Calculated properties

Crystal; Symmetry; Case; measured; Method; Remark; Atomic volume [A^3/atom]
MoNbN; #129; (001) in-plane biaxial strain of +1%; -; r2SCAN+rVV10; -; 12.5
PbNbMg₂; #12; -; -; DFT-HSE06; -; 20.2
NiYSi; #129; -; -; DFT-HSE06; -; 17.7
ZrSnS4; P3m1; 1 + 1 superlattice; -; DFT (LDA); -; 21.5
LaNa₂Ba; #123; -; -; DFT-r2SCAN; -; 42.9
RhTiZr; #129; -; -; HSE03; -; 17.1
VCu3Zn2; P4/mmm; -; -; DFT-r2SCAN; -; 12.4
InAgLi₂; #216; -; volume = 17.74 Å³/atom (diffraction); HISS; -; 17.8
CoMoNbTi; #216; -; -; SevenNet-l3i5 (machine-learned potential); -; 15.2
CrRh2Sn; I4/mmm; -; -; DFT-HSE06; -; 15.1
Zn₂RuTi₃; #123; -; -; MACE-MPA-0 (machine-learned potential); -; 15.2
HfIn₂CdO₆; #146; -; -; rMS-RPBEl; -; 13.3
Mg₅Ti₃; #47; -; -; MACE-MPA-0 (machine-learned potential); -; 20.0
CaPtAl3; I4mm; -; -; sX-LDA; -; 19.0
RhNb₃; #223; -; volume = 16.73 Å³/atom (diffraction); MACE-MPA-0 (machine-learned potential); -; 17.3
FeCo₂Si; #225; -; -; DFT (LDA); -; 10.3
HfNbMo2; Fm-3m; -; -; SCAN; -; 17.1
K₂ClBr; #123; -; -; DFT-HSE06; -; 34.6
LaPtTe; P-6m2; -; -; AM05+SOC; -; 24.4
In₅B₂Sb₃As₄; #160; -; -; PET-OMAD-S (machine-learned potential); -; 26.1
PtSiGe; #31; -; -; OFR2; -; 16.7
CuPdScGe₂; #119; (001) in-plane biaxial strain of -3.6%; -; rMS-RPBEl; -; 15.9
ZnNiRhCa₂; #44; pressurized to 6 GPa; -; r2SCAN+rVV10; -; 17.9
Re₂TaTi; #47; -; -; DFT-r2SCAN; -; 15.6
InNd₃N; #221; -; volume = 24.70 Å³/atom (diffraction); DFT-HSE06; doubtful: the cells may be in different spin or electronic states, so their differences needn't come from the stated change; 26.9
Ca₄AsSeSCl; #119; -; -; r2SCAN+D3(BJ)-ATM; -; 24.8
ScAgCs₂Br₆; #225; -; -; DFT-PBEsol; -; 31.9
MoP₂; #36; (100) in-plane biaxial strain of +1%; -; DFT-PBEsol; -; 14.6
HgPdTl₂Br₆; #12; -; -; DFT-r2SCAN; -; 33.3
GeSi2; I41/amd; -1% uniaxial strain along [100]; -; DFT-PBEsol; -; 20.7
Ga₄NAs₃; #38; -; -; r2SCAN+SOC; -; 19.6
Ta2Si; I4/mcm; +1.2% uniaxial strain along [100]; -; DFT-PBEsol; -; 15.9